{"formula": "hexagonal MoWSe4", "sg": "P-6m2", "xc": "HSE06@PBE", "computed max. energy gap near EF [eV]": 1.246, "computed occupied-unoccupied gap [eV]": 1.246, "measured": "Mo0.5W0.5Se2 (monolayer, P63/mmc): optical gap 1.65 eV (monolayer, 12 K, photoluminescence)"}
{"formula": "trigonal ZnCdS2", "sg": "P3m1", "case": "neutral Zn interstitial, 36-atom supercell", "xc": "HSE06@PBE", "computed max. energy gap near EF [eV]": 1.574, "computed occupied-unoccupied gap [eV]": 1.574}
{"formula": "ilmenite lithium niobate", "case": "Hf-on-Nb substitution, 1-in-8 replacement", "xc": "revTPSS", "computed max. energy gap near EF [eV]": 4.001, "computed occupied-unoccupied gap [eV]": 0.000, "measured": "undoped LiNbO3 (trigonal, R3c): band gap 4.2 eV (single crystal)"}
{"formula": "InGa2Se3", "case": "Ge substituting for In (site 2 of 2) in a sheet, 25% Ge", "xc": "LAK", "computed max. energy gap near EF [eV]": 2.041, "computed occupied-unoccupied gap [eV]": 0.000}